Compound  Symmetry  Case  Theory  Remark  Result  measured
Hf6Mo3Tl2In  Cmmm  -  r²SCAN  -  density 12.95 g cm⁻³; avg. NN distance rNN 2.917 Å; lattice parameter along the a axis 4.886 Å; cell length b 14.67 Å; unit-cell parameter c 6.736 Å; mean interatomic distance between indium and its 14 nearest neighbouring atoms 3.222 Å  -
FeB-type hafnium monosilicide  -  biaxially strained by +1.5% in the (100) plane  r²SCAN  -  maximum first-shell bond length around silicon 2.873 Å; (100) out-of-plane strain -1.154 %  -
CrFeF6  R-3  -  HISS  not the ground state  bulk elastic modulus 24 GPa  -
half-Heusler ZrPdGe  -  -  PET-OMAD-S (machine-learned potential)  -  GH 44.91 GPa; isotropic Young's modulus in the Voigt–Reuss–Hill (VRH) scheme 120.7 GPa; elastic stiffness constant C11 169.7 GPa; elastic stiffness constant C12 108.5 GPa; elastic stiffness constant C44 58.11 GPa; Poisson's ratio (Hill) 0.344  -
Ti4Co3Cu  Pmmm  +4.5% shear, axes [100] and [010]  PBEsol+DMFT  -  largest long-lived d-shell local moment in the paramagnetic state 0.424 μ_B; largest equal-time local magnetic moment of any d shell 1.651 μ_B; quasiparticle mass renormalization 1.513  -
α-cadmium diphosphide  -  -  PBEsol  -  ΔEf -0.1 eV atom⁻¹  -
ScRh2Si2  I4/mmm  -  r²SCAN  -  volume 15 Å³ per atom  -
TaNi2  Immm  -  PBEsol  -  volume 13 Å³ per atom  TaNi2 (I4/mmm): volume = 13.23 Å³/atom (diffraction)
RbNbS2  P-6m2  -  HSE06  -  computed bandgap energy 1.2 eV  -
Zr2RuIn  P4/mmm  -  optB86b-vdW  doubtful  ⟨vF⟩ 2.621 10⁵ m/s  -
Nb3V2Zn  Cmmm  -  LDA  -  electronic density of states near the Fermi level (within about 0.4 eV) 1.201 states/eV per atom  -
Cu2Sb-type manganese aluminum germanide  P4/nmm  under 20 GPa pressure  TM  -  magnetization M 0.7 μB/atom  MnAlGe (Cu2Sb type, P4/nmm) at ambient pressure: saturation moment per atom = 0.567 μB (spontaneous moment)
HfIr2Zn  P4/mmm  -  LDA  -  ΔEf -0.7 eV atom⁻¹  -
CsK2TlCl4  P2/m  -  LDA  -  volume 31 Å³ per atom  -
LiAg2AlF6  Fm-3m  -  PET-MAD-S 1.6 (machine-learned potential)  -  bulk elastic modulus 79 GPa  -
CoAu2CuSn2  Immm  -  HSE06  not the ground state; doubtful  ΔEf -0.1 eV atom⁻¹  -
palladium tetrafluoride (PdF4)  Fdd2  biaxially strained by +1.6% in the (001) plane  r²SCAN  -  volume 13 Å³ per atom  unstrained PdF4 (Fdd2): volume = 12.57 Å³/atom (diffraction)
Cu2CdSiTe3S  Cm  -  MACE-MPA-0+D3(BJ) (machine-learned potential)  -  transverse elastic wave velocity in the polycrystal 1.775 km/s; Debye temperature from elastic constants 202.5 K  -
Ru2IrAg  Pmmm  -  PET-OMAD-S (machine-learned potential)  -  GH 118.7 GPa; isotropic Young's modulus in the Voigt–Reuss–Hill (VRH) scheme 303.6 GPa; Poisson's ratio (Hill) 0.279; longitudinal acoustic velocity (polycrystalline average) 5.154 km/s; transverse elastic wave velocity in the polycrystal 2.852 km/s; Debye temperature from elastic constants 389.8 K  -
AlTiPt6  P4/mmm  -  EAM (force field)  -  volume 15 Å³ per atom  -
CuMn2InS4  I-42m  -  B3LYP  -  volume 23 Å³ per atom  -
MnFe2Ga3  Cmmm  -  r²SCAN  -  lattice parameter along the a axis 3.743 Å; cell length b 11.33 Å; unit-cell parameter c 3.741 Å; density 7.862 g cm⁻³; avg. NN distance rNN 2.624 Å  -
GeSi2C2Sn  P3m1  +1.8% shear, axes [1-100] and [11-20]  HSE06  -  electronic density of states near the Fermi level (within about 0.2 eV) 0.095 states/eV per atom  -
MnPd5  P4/mmm  -  MACE-MPA-0 (machine-learned potential)  not the ground state  elastic stiffness constant C44 83.70 GPa; Poisson's ratio (Hill) 0.344; longitudinal acoustic velocity (polycrystalline average) 4.455 km/s; transverse elastic wave velocity in the polycrystal 2.172 km/s; Debye temperature from elastic constants 291.9 K  -
LaInOTe2  Aem2  -  HSE06  -  volume 27 Å³ per atom  -
Pb6HgSTe6  R3m  -  GFN1-xTB (tight binding)  -  lowest zone-center optical phonon frequency (negative if imaginary) 34.80 1/cm  -
RbBTiO4  F-43m  -  r²SCAN  -  volume 15 Å³ per atom  -
elpasolite Cs2NaLuF6  -  -  HSE06  -  computed direct band gap 9.026 eV  -
Ga3AlN2As2  Cm  -  r2SCAN+D3(BJ)+SOC  -  computed bandgap energy 0.0 eV  -
tantalum digermanide (TaGe2)  Fddd  -  HSE06  -  electronic density of states near the Fermi level (within about 0.2 eV) 0.239 states/eV per atom  -
perite (PbBiO2Cl)  -  -  HSE06  -  computed bandgap energy 3.1 eV  optical gap = 2.45 eV (at an unstated temperature, by diffuse reflectance, on a powder)
BaPt4Cd  F-43m  biaxially strained by -1% in the (001) plane  HSE06  -  electronic density of states near the Fermi level (within about 0.2 eV) 0.471 states/eV per atom; strain energy Es 2.192 meV per atom; average in-plane stress (σxx + σyy)/2 (tensile > 0) -1.904 GPa  -